Computed values

According to GGA-PBE, CrNiSe2 (space group P-3m1) (at 2.5 GPa) has a net magnetic moment μ of 0.58 μB/atom. At the PET-OMat-S+D3(BJ) (machine-learned potential) level, HfPtS4 (space group P3m1) (on the lattice of HfSnS4) shows an elastic stiffness coefficient c44 of 5.13 GPa and a ν_VRH of 0.194. According to SevenNet-l3i5+D3(BJ) (machine-learned potential), BaO6SrTi2 (space group Amm2) (-2.4% biaxial strain in the (001) plane) (remark: without LO-TO splitting) has a highest Γ-point phonon frequency of 790 1/cm. At the GGA-PBE level, Hf2Mo5N7 (space group C2/m) shows a DOS near E_F (about ±0.4 eV) of 0.487 states/eV per atom, a G_VRH of 98.16 GPa and an E_VRH of 258.6 GPa. At the GGA-PBEsol level, CuFe2Pd (space group P3m1) shows a ρ of 9.439 g/cc, an average nearest-neighbor distance ⟨d_NN⟩ of 2.560 Å, an a-axis length of 2.593 Å, a c-axis lattice parameter of 8.510 Å and a ⟨d_NN⟩ (Cu site, 12-fold coordination) of 2.597 Å. According to MACE-MPA-0 (machine-learned potential), LaMgSi (space group I41md) (remark: without LO-TO splitting) has a highest Γ-point phonon frequency of 344 1/cm. According to GGA-PBEsol, Ag2Cu2O6Te (space group C2/m) has a hole effective mass m_h* harmonically averaged over directions of 2.226 m₀ and a largest single-site spin moment (m_max) of 0.530 μ_B. At the SevenNet-l3i5 (machine-learned potential) level, HfO9Pb3Sn2 (space group P4/mmm) shows an atomic volume of 14.1 A^3/atom. At the PET-MAD-S 1.6 (machine-learned potential) level, AsIn5P4 (space group R3m) shows a bulk modulus B_0 of 63 GPa. At the GGA-PBEsol level, BrCsGeI2 (space group Pmmm) (-1% uniaxial strain along [100]) shows a hole effective mass m_h* harmonically averaged over directions of 0.298 m₀, an energy difference ΔE with respect to the unstrained lattice of 0.339 meV per atom and a uniaxial stress (tension positive) of -0.277 GPa. At the GFN1-xTB (tight binding) level, zinc-blende AlAs (space group F-43m) (+0.5% biaxial strain in the (001) plane) (remark: without LO-TO splitting) shows a highest Γ-point phonon frequency of 336 1/cm. Measurements on unstrained AlAs (zinc blende, F-43m) find a highest zone-centre phonon of 363 cm⁻¹ (Raman). At the r²SCAN level, InNaTe2 (space group I4/mcm) (at 1 GPa) shows a hole effective mass m_h* harmonically averaged over directions of 0.502 m₀. At the LDA level, alpha-OPb shows an atomic volume of 18.8 A^3/atom. In experiments on it, the volume is 19.63 Å³/atom (78 K, diffraction). According to LDA, Ba2ZrTiO6 (space group P4/mmm) has a CBM effective mass of 0.59 m₀. At the MEAM (force field) level, MnCoNi2 (space group Pmm2) (remark: without LO-TO splitting) shows a highest Γ-point phonon frequency of 304 1/cm. According to PET-OMat-S (machine-learned potential), Au3Bi2K3 (space group P-6m2) has an atomic volume of 31.6 A^3/atom.